First-principles data

## D022 TaNi3, (001) biaxial strain, ε = -2.4%
DFT-r2SCAN results
cell parameter a: 3.513 Å
unit-cell parameter c: 7.592 Å
density: 12.66 g/cm^3
avg. NN distance r_NN: 2.484 Å
min. Ta–1NN distance: 2.484 Å
maximum distance from Ta to its first-shell neighbors: 2.586 Å
observed: unstrained TaNi3 (D022, I4/mmm): a = 3.627, c = 7.455 Å

## ordered PbS0.2Se0.6Te0.2 [#107]
DFT-HSE06 results
cell parameter a: 4.390 Å
unit-cell parameter c: 31.42 Å
density: 7.857 g/cm^3
avg. NN distance r_NN: 2.946 Å
min. Te–1NN distance: 3.136 Å
maximum distance from Te to its first-shell neighbors: 3.397 Å

## ordered CaTiSn0.5Si0.5O5 [#5], (010) biaxial strain, ε = +1.5%
DFT-HSE06 results
cell parameter a: 6.888 Å
b-axis length: 8.805 Å
unit-cell parameter c: 7.353 Å
density: 3.956 g/cm^3
avg. NN distance r_NN: 1.873 Å
min. Sn–1NN distance: 1.916 Å

## ScMnNi2 [#123]
DFT-r2SCAN results
cell parameter a: 4.102 Å
unit-cell parameter c: 3.283 Å
density: 6.532 g/cm^3
avg. NN distance r_NN: 2.627 Å
mean interatomic distance between nickel and its 8 nearest neighbouring atoms: 2.627 Å

## RhBr3 [#12]
r2SCAN+rVV10 results
cell parameter a: 6.297 Å
b-axis length: 10.91 Å
unit-cell parameter c: 6.337 Å
density: 5.502 g/cm^3
avg. NN distance r_NN: 2.484 Å
conventional-cell β: 108.2 deg
observed: a = 6.27, b = 10.85, c = 6.35 Å (cell quoted from ICSD 28245, on the paper's own axes), density 5.56 g/cm³ (monoclinic)

## TlSbF6 [#148]
DFT-r2SCAN results
remark: doubtful: two programs disagree under PBEsol
cell parameter a: 7.612 Å
observed: a = 7.67 Å (powder X-ray diffraction)

## Ga3BP3Sb [#38]
DFT-r2SCAN results
cell parameter a: 3.819 Å
b-axis length: 7.607 Å
unit-cell parameter c: 10.87 Å
density: 4.571 g/cm^3
avg. NN distance r_NN: 2.208 Å

## CoRh3O8 [#166]
rVV10 results
cell parameter a: 6.090 Å
unit-cell parameter c: 12.80 Å
density: 6.005 g/cm^3
avg. NN distance r_NN: 1.952 Å

## Cs4AuHCl2 [#10], uniaxial strain ε = +1% along [010]
DFT-HSE06 results
cell parameter a: 8.618 Å
b-axis length: 5.018 Å
unit-cell parameter c: 8.611 Å
density: 3.788 g/cm^3
avg. NN distance r_NN: 3.481 Å
min. Au–1NN distance: 3.579 Å

## Na2GeMoN4 [I-4]
DFT-HSE06 results
cell parameter a: 5.228 Å
unit-cell parameter c: 8.285 Å
density: 3.969 g/cm^3
avg. NN distance r_NN: 1.999 Å

## AlBN2 [#115], (110) biaxial strain, ε = +1.5%
DFT-r2SCAN results
cell parameter a: 2.804 Å
unit-cell parameter c: 4.173 Å
density: 3.332 g/cm^3
avg. NN distance r_NN: 1.705 Å
min. Al–1NN distance: 1.847 Å
maximum distance from Al to its first-shell neighbors: 1.847 Å

## BaAuSn [#194], (11-20) biaxial strain, ε = +1.5%
DFT-r2SCAN results
cell parameter a: 4.749 Å
unit-cell parameter c: 10.15 Å
density: 7.713 g/cm^3
avg. NN distance r_NN: 3.039 Å
min. Ba–1NN distance: 3.688 Å
maximum distance from Ba to its first-shell neighbors: 3.784 Å